Calculated properties

## Ca₂ZnO₃ (space group No. 164)
rigid-ion Morse (force field) results
volume: 12.1 Å³ per atom

## RbK₂P (space group No. 221)
SevenNet-l3i5 (machine-learned potential) results
volume: 40.5 Å³ per atom

## InCuGaF₆ (space group No. 149)
PET-MAD-S 1.6 (machine-learned potential) results
volume: 13.7 Å³ per atom

## Ru₂NiPdSi₂ (space group No. 123)
DFT-PBEsol results
volume: 12.6 Å³ per atom

## S (sulfur) (space group No. 154), +4.5% isotropic strain within the (112̄0) plane
MACE-MPA-0+D3(BJ) (machine-learned potential) results
volume: 27.1 Å³ per atom
experiment: unstrained S (Fddd): volume = 25.78 Å³/atom (diffraction)

## CaPtAl₄Ge₂ (space group No. 166)
DFT (r2SCAN) results
volume: 19.8 Å³ per atom

## RhNiAgIr3 (space group Amm2)
MACE-MPA-0 (machine-learned potential) results
volume: 14.7 Å³ per atom

## In₄Ga₂Te₃Se₃ (space group No. 156), at 4 GPa
r2SCAN+D4 results
volume: 27.8 Å³ per atom

## LaCrO4 (space group C2/c)
DFT-PBEsol results
remark: doubtful: it relaxed to a cell whose proportions differ from the given one's by over 8%
volume: 13.1 Å³ per atom

## Zr₂VCr₂N₅ (space group No. 160)
DFT-PBEsol results
volume: 9.8 Å³ per atom

## fluorite-type iron disilicide
DFT (r2SCAN) results
volume: 12.7 Å³ per atom
experiment: FeSi2 (P4/mmm): volume = 12.47 Å³/atom (diffraction)

## RbKNaAs (space group No. 186)
DFT (LDA) results
volume: 31.3 Å³ per atom

## Pb₃GeSe₄ (space group No. 166)
GFN1-xTB (tight binding) results
volume: 24.2 Å³ per atom

## BaPt₂P (space group No. 141), +1.5% isotropic strain within the (110) plane
DFT (LDA) results
volume: 25.4 Å³ per atom

## Al₂Ge₂TeSe (space group No. 10)
rev-vdW-DF2 results
volume: 26.6 Å³ per atom

## V₆MnCo (space group No. 38)
DFT-PBEsol results
volume: 12.0 Å³ per atom

## Sb₃Ga₃N₅As (space group No. 156)
rev-vdW-DF2 results
volume: 17.6 Å³ per atom

## Ca₆Cd₂N (space group No. 225), +1% isotropic strain within the (111) plane
MACE-MPA-0 (machine-learned potential) results
volume: 29.3 Å³ per atom

## TiW2CrN4 (space group P-6m2)
DFT (r2SCAN) results
volume: 9.8 Å³ per atom

## Ir5Pd (space group P4/mmm)
BLYP results
volume: 15.4 Å³ per atom

## ZrPd₅Ga (space group No. 123)
PET-OMat-S (machine-learned potential) results
volume: 16.5 Å³ per atom

## CrGeAl₂ (space group No. 139), at 10 GPa
DFT (r2SCAN) results
volume: 13.7 Å³ per atom

## ZrCrSi₄C₆ (space group No. 25)
DFT-PBEsol results
volume: 11.2 Å³ per atom

## HgZn3Se4 (space group I-42m)
hybrid DFT (HSE06) results
volume: 24.6 Å³ per atom

## HfNbLiCuSn₄ (space group No. 25)
DFT-PBEsol results
volume: 19.0 Å³ per atom

## Y₂CoIr₂Au (space group No. 12)
DFT-PBEsol results
volume: 17.4 Å³ per atom

## Ti₂Mn₂Ni₂GaAl (space group No. 115)
DFT (LDA) results
volume: 11.8 Å³ per atom

## HgCdSTe (space group R3m)
SevenNet-0 (machine-learned potential) results
volume: 31.6 Å³ per atom

## RuPt2CoGe2 (space group P-6m2)
DFT (LDA) results
volume: 13.4 Å³ per atom

## TiCl2 (space group Fmm2)
PET-OMat-S+D3(BJ) (machine-learned potential) results
volume: 19.1 Å³ per atom

## SrBiFeSnO₆ (space group No. 146)
DFT (r2SCAN) results
remark: not the ground state
volume: 12.9 Å³ per atom

## MgHgCd₂Te₄ (space group No. 160)
hybrid DFT (HSE06) results
volume: 34.9 Å³ per atom